Calculations on CuMgGaO4 [Imma] with PBE0 yield an Eg (PBE0) of 2.98 eV.

Calculations on LiB2O3 [P-1] with PBE0 yield an Eg (PBE0) of 4.64 eV.

With PBE0, we obtain for EuSO4 [I41/a] an Eg (PBE0) of 5.06 eV.

Calculations on SrSiN2 [P21/c] with PBE0 yield an Eg (PBE0) of 4.80 eV. When it is measured, the band gap is 4.2 eV (powder, diffuse reflectance).

With PBE0, we obtain for cobalt aluminate spinel an Eg (PBE0) of 5.90 eV. Measurements on CoAl2O4 (Fd-3m) find a band gap of 3.9 eV (powder, nanostructure, diffuse reflectance).

With PBE0, we obtain for NaCuTe [P4/nmm] an Eg (PBE0) of 2.36 eV.

With PBE0, we obtain for ordered Sr0.5Ca0.5SiN2 [P21] an Eg (PBE0) of 5.41 eV.

Calculations on HoScS3 [R32] with PBE0 (remark: 4f levels left out) yield an Eg (PBE0) of 3.55 eV.

With PBE0, we obtain for K4MoO4(SO4) [F222] an Eg (PBE0) of 6.26 eV.

Calculations on Ca2H(BH4)3 [Pm] with PBE0 yield an Eg (PBE0) of 5.52 eV.

Calculations on Cs2KOsO6 [Fmm2] with PBE0 yield an Eg (PBE0) of 3.45 eV.

With PBE0, we obtain for K3CuO3 [P63/m] an Eg (PBE0) of 3.06 eV.